Co6Mn5Si [Immm] was studied in HSE06, where its magnetic moment equals 2.2 μB per atom.
Within PBEsol, NiPd (11-20) [P3m1] (7.9 Å film) is found to have a magnetic moment of 0.5 μB per atom.
VAgK2Se4 (100) [Fddd] (7.3 Å film) was studied in r2SCAN+D3(BJ)-ATM, where its magnetic moment equals 0.1 μB per atom.
CuNi2Ru2Fe [C2] was studied in v2-sregTM (remark: not the ground state), where its magnetic moment equals 0.4 μB per atom.
LiTiSi2O6 [C2/c] was studied in PBEsol+U, where its magnetic moment equals 0.1 μB per atom.
Within PBEsol, BiFePb2O6 (010) [C2/m] (8.5 Å film) (remark: not the ground state) is found to have a magnetic moment of 0.4 μB per atom.
Within PBEsol, the (100) surface of FeRhPd [P4/nmm] (4.0 Å film) is found to have a magnetic moment of 1.3 μB per atom.
AlMn4C2As (11-20) [P-6m2] (4.4 Å film) was studied in HISS, where its magnetic moment equals 1.6 μB per atom.
Al3Mn4Ta [P4/mmm] was studied in r²SCAN, where its magnetic moment equals 1.4 μB per atom.
CoLaSrH6 [F-43m] was studied in PBEsol+SOC, where its magnetic moment equals 0.1 μB per atom.
Within PBEsol, RhIrFeSc [F-43m] is found to have a magnetic moment of 1.1 μB per atom.
LaMnSbO6 [P312] was studied in r²SCAN, where its magnetic moment equals 0.3 μB per atom.
Measurements on Co0.75Mn0.25 (alloy, Fm-3m) find a saturation moment per atom of 0.5 μB (magnetisation). Within r2SCAN+SOC, Co3Mn [R-3m] (remark: doubtful: the result may owe much to the strain of another method's geometry) is found to have a magnetic moment of 2.1 μB per atom.
Ni7Pd3Fe2 [Cmmm] was studied in HSE06, where its magnetic moment equals 1.2 μB per atom.
Within HISS, a two-dimensional structure of VHf2S4Te2 [C2/m] (2 layers) is found to have a magnetic moment of 0.2 μB per atom.
RuCs2Cl6 (110) [Fm-3m] (10.7 Å film) was studied in r2SCAN+D3(BJ), where its magnetic moment equals 0.2 μB per atom.
MnRbSe2 [I-4m2] was studied in HSE06, where its magnetic moment equals 1.0 μB per atom.
Within HSE06, FeNi (101) [I4_1/amd] (12.5 Å film) is found to have a magnetic moment of 2.0 μB per atom.
Within r²SCAN, Co3Ti (0001) [P6_3/mmc] (10.3 Å film) (remark: doubtful) is found to have a magnetic moment of 0.7 μB per atom.
Within PBEsol, FeLiO2 [Cmcm] (remark: doubtful) is found to have a magnetic moment of 1.2 μB per atom.
Within rSCAN, a sheet of CrSiTe3 [R-3] (1 layer) is found to have a magnetic moment of 0.6 μB per atom.
Ni4Pt4Co (100) [I4/mmm] (15.8 Å film) was studied in r²SCAN, where its magnetic moment equals 0.8 μB per atom.
Ga2Ru3Fe [Amm2] was studied in HSE06, where its magnetic moment equals 0.7 μB per atom.
Within PBEsol, Ni4MnGe (100) [C2/m] (3.7 Å film) is found to have a magnetic moment of 0.9 μB per atom.